compound	space group	system	theory	remark	result	experiment
Ba2TiRuO6	#225	started as Fm-3m	PBE	-	unit-cell parameter a 8.071 Å; crystal density 6.565 g/cm³; avg. NN distance r_NN 2.178 Å; minimum Ru–neighbor distance d_min 2.029 Å	-
Na4Au2SbAs	Amm2	-1.5% biaxial strain in the (100) plane	PBE	-	unit-cell parameter a 6.026 Å; lattice parameter b 9.022 Å; c-axis lattice parameter 7.205 Å; crystal density 5.787 g/cm³; avg. NN distance r_NN 2.803 Å; shortest Au–neighbor distance in the first coordination shell 2.525 Å	-
BaTiS3	#38	-	PBE	-	unit-cell parameter a 4.794 Å; lattice parameter b 6.881 Å; c-axis lattice parameter 6.986 Å; crystal density 4.055 g/cm³; avg. NN distance r_NN 2.519 Å	-
Dy4VGe3	#140	-	PBE	-	unit-cell parameter a 11.18 Å; c-axis lattice parameter 5.568 Å	-
SrPtAs	P63/mmc	-3.6% uniaxial strain along [1-100]	PBE	-	unit-cell parameter a 4.202 Å; c-axis lattice parameter 9.172 Å; crystal density 8.247 g/cm³; avg. NN distance r_NN 2.724 Å; shortest As–neighbor distance in the first coordination shell 2.442 Å; distance from As to its farthest first-shell neighbor 2.470 Å	unstrained SrPtAs (P63/mmc): a = 4.245, c = 8.951 Å (single crystal, 298 K, single-crystal X-ray diffraction)
WGeSi	#8	-	r2SCAN	-	unit-cell parameter a 8.626 Å; lattice parameter b 3.268 Å; c-axis lattice parameter 12.66 Å; crystal density 11.06 g/cm³; avg. NN distance r_NN 2.614 Å; lattice parameter β (conventional cell) 106.8 °	-
ordered PdTe0.5Se1.5	#4	-0.75% biaxial strain in the (010) plane	PBEsol	-	unit-cell parameter a 6.220 Å; lattice parameter b 6.313 Å; c-axis lattice parameter 6.232 Å; crystal density 7.837 g/cm³; avg. NN distance r_NN 2.557 Å; shortest Pd–neighbor distance in the first coordination shell 2.526 Å	-
ordered W0.5Mo0.5Co3	#187	-	PBEsol	-	unit-cell parameter a 5.051 Å; c-axis lattice parameter 4.045 Å; crystal density 11.77 g/cm³; avg. NN distance r_NN 2.469 Å; shortest W–neighbor distance in the first coordination shell 2.520 Å; distance from W to its farthest first-shell neighbor 2.526 Å	-
CuAl4	#12	at 10 GPa	LDA	-	unit-cell parameter a 8.896 Å; lattice parameter b 2.693 Å; c-axis lattice parameter 6.607 Å; crystal density 4.204 g/cm³; avg. NN distance r_NN 2.574 Å; avg. NN distance at the Cu site (12 neighbors) 2.636 Å	-
t-Se	-	at 6 GPa	r2SCAN+D3(BJ)	-	unit-cell parameter a 3.861 Å; c-axis lattice parameter 5.109 Å; crystal density 5.965 g/cm³; avg. NN distance r_NN 2.414 Å; shortest Se–neighbor distance in the first coordination shell 2.414 Å; distance from Se to its farthest first-shell neighbor 2.414 Å	Se (gray, P3121) at ambient pressure: a = 4.36, c = 4.95 Å (298 K); Se (hexagonal chains, P3121) at ambient pressure: density = 4.81 g/cm³ (298 K)
tetragonal Ruddlesden-Popper Sr3Hf2O7	#139	at 5 GPa	PBE	-	unit-cell parameter a 4.085 Å; c-axis lattice parameter 20.78 Å; crystal density 7.010 g/cm³; avg. NN distance r_NN 2.174 Å; shortest Hf–neighbor distance in the first coordination shell 2.043 Å; distance from Hf to its farthest first-shell neighbor 2.073 Å	-
ordered Ge0.5Si0.5O2	#65	-	PBE	-	unit-cell parameter a 6.126 Å; lattice parameter b 6.202 Å; c-axis lattice parameter 2.801 Å; crystal density 5.141 g/cm³; avg. NN distance r_NN 1.823 Å; shortest O–neighbor distance in the first coordination shell 1.809 Å	-
SrO2	#139	-	r2SCAN	-	unit-cell parameter a 3.538 Å; c-axis lattice parameter 6.674 Å; crystal density 4.755 g/cm³; avg. NN distance r_NN 1.857 Å	a = 3.56, c = 6.56 Å (C11 type), density = 4.78 g/cm³
BaBi2HfO6	#155	at 6 GPa	PBEsol	-	unit-cell parameter a 6.114 Å; c-axis lattice parameter 14.36 Å; crystal density 8.889 g/cm³; avg. NN distance r_NN 2.131 Å; avg. NN distance at the Bi site (6 neighbors) 2.307 Å	-
EuMn6Ge5Si	#63	-	PBE+U	-	unit-cell parameter a 8.155 Å; lattice parameter b 17.96 Å; c-axis lattice parameter 5.188 Å	-
Na2SnWO6	#148	-0.75% biaxial strain in the (0001) plane	PBEsol	-	unit-cell parameter a 5.448 Å; c-axis lattice parameter 13.62 Å; crystal density 6.325 g/cm³; avg. NN distance r_NN 2.010 Å; shortest Na–neighbor distance in the first coordination shell 2.324 Å; distance from Na to its farthest first-shell neighbor 2.324 Å	-
KHgH2S2	#115	at 8 GPa	PBEsol	-	unit-cell parameter a 5.228 Å; c-axis lattice parameter 3.399 Å; crystal density 5.467 g/cm³; avg. NN distance r_NN 1.817 Å; avg. NN distance at the Hg site (8 neighbors) 2.814 Å	-
Fe2PtPd3Ni2	#38	+3.6% uniaxial strain along [010]	PBEsol	-	unit-cell parameter a 3.604 Å; lattice parameter b 7.803 Å; c-axis lattice parameter 7.476 Å; crystal density 11.75 g/cm³; avg. NN distance r_NN 2.558 Å; shortest Pd–neighbor distance in the first coordination shell 2.563 Å	-
ordered InP0.875As0.125	#42	-	PBEsol	-	unit-cell parameter a 8.350 Å; lattice parameter b 16.70 Å; c-axis lattice parameter 11.81 Å; crystal density 4.884 g/cm³; avg. NN distance r_NN 2.549 Å	-
Pb4SiC3	P3m1	at 4 GPa	rev-vdW-DF2	-	unit-cell parameter a 3.642 Å; c-axis lattice parameter 13.69 Å; crystal density 9.427 g/cm³; avg. NN distance r_NN 2.253 Å; shortest C–neighbor distance in the first coordination shell 1.749 Å; distance from C to its farthest first-shell neighbor 2.589 Å	-
Fe2NiB	#62	-	PBE	-	unit-cell parameter a 5.338 Å; lattice parameter b 6.580 Å; c-axis lattice parameter 4.414 Å	-
ordered Sn0.2Si0.8	#8	-1% biaxial strain in the (010) plane	PBE	-	unit-cell parameter a 13.22 Å; lattice parameter b 4.046 Å; c-axis lattice parameter 9.756 Å; crystal density 3.375 g/cm³; avg. NN distance r_NN 2.394 Å; shortest Sn–neighbor distance in the first coordination shell 2.556 Å	-
Li3Ag2F5	#71	-1.6% biaxial strain in the (001) plane	PBEsol	-	unit-cell parameter a 2.827 Å; lattice parameter b 4.327 Å; c-axis lattice parameter 16.79 Å; crystal density 5.362 g/cm³; avg. NN distance r_NN 2.028 Å; shortest Ag–neighbor distance in the first coordination shell 2.280 Å	-
ordered Si0.5Ge0.25Sn0.25	#8	+1% uniaxial strain along [100]	PBEsol	-	unit-cell parameter a 17.89 Å; lattice parameter b 3.986 Å; c-axis lattice parameter 8.229 Å; crystal density 4.321 g/cm³; avg. NN distance r_NN 2.436 Å; shortest Si–neighbor distance in the first coordination shell 2.336 Å	-
α-LiAlO2	#166	+1.2% biaxial strain in the (0001) plane	PBEsol	-	unit-cell parameter a 2.837 Å; c-axis lattice parameter 14.14 Å; crystal density 3.331 g/cm³; avg. NN distance r_NN 1.975 Å; shortest Li–neighbor distance in the first coordination shell 2.117 Å; distance from Li to its farthest first-shell neighbor 2.117 Å	unstrained LiAlO2 (α, NaHF2 type, R-3m): a = 2.801, c = 14.214 Å; unstrained LiAlO2 (α, R-3m): density = 3.401 g/cm³
Ba2InReO6	Fm-3m	-	PBE	-	unit-cell parameter a 8.318 Å; crystal density 7.751 g/cm³; avg. NN distance r_NN 2.197 Å	a = 8.258 Å
WTiO4	Cmmm	+3% biaxial strain in the (010) plane	r2SCAN	-	unit-cell parameter a 6.820 Å; lattice parameter b 6.761 Å; c-axis lattice parameter 2.940 Å; crystal density 7.245 g/cm³; avg. NN distance r_NN 1.998 Å; shortest O–neighbor distance in the first coordination shell 1.993 Å	-
IrCoGeSi	#4	+1.5% biaxial strain in the (001) plane	PBE	-	unit-cell parameter a 4.778 Å; lattice parameter b 4.727 Å; c-axis lattice parameter 4.679 Å; crystal density 11.06 g/cm³; avg. NN distance r_NN 2.410 Å; shortest Si–neighbor distance in the first coordination shell 2.414 Å	-
PdTe2	P-3m1	at 8 GPa	r2SCAN	-	unit-cell parameter a 3.977 Å; c-axis lattice parameter 4.938 Å; crystal density 8.876 g/cm³; avg. NN distance r_NN 2.674 Å; shortest Pd–neighbor distance in the first coordination shell 2.674 Å; distance from Pd to its farthest first-shell neighbor 2.674 Å	PdTe2 (Cd(OH)2 (C6) type, P-3m1) at ambient pressure: density = 8.33 g/cm³ (single crystal, pycnometry); PdTe2 (Cd(OH)2 type, P-3m1) at ambient pressure: a = 4.037, c = 5.126 Å (293 K, X-ray powder diffraction)
H4MnO2Br2	#12	+3% uniaxial strain along [010]	r2SCAN	not the ground state	unit-cell parameter a 7.699 Å; lattice parameter b 9.146 Å; c-axis lattice parameter 3.874 Å; crystal density 3.105 g/cm³; avg. NN distance r_NN 1.419 Å; shortest O–neighbor distance in the first coordination shell 0.976 Å	unstrained H4MnO2Br2 (C2/m): density = 3.102 g/cm³ (single crystal, 298 K, X-ray density, X-ray Weissenberg)
LaScSi2O7	#5	-2% biaxial strain in the (001) plane	PBE	-	unit-cell parameter a 6.832 Å; lattice parameter b 8.716 Å; c-axis lattice parameter 4.815 Å; crystal density 4.139 g/cm³; avg. NN distance r_NN 1.741 Å; shortest Sc–neighbor distance in the first coordination shell 2.064 Å	-
ordered Mg0.5Zn0.5O	#160	-	PBE	-	unit-cell parameter a 3.270 Å; c-axis lattice parameter 15.91 Å; crystal density 4.114 g/cm³; avg. NN distance r_NN 1.991 Å; shortest Zn–neighbor distance in the first coordination shell 2.001 Å; distance from Zn to its farthest first-shell neighbor 2.012 Å	-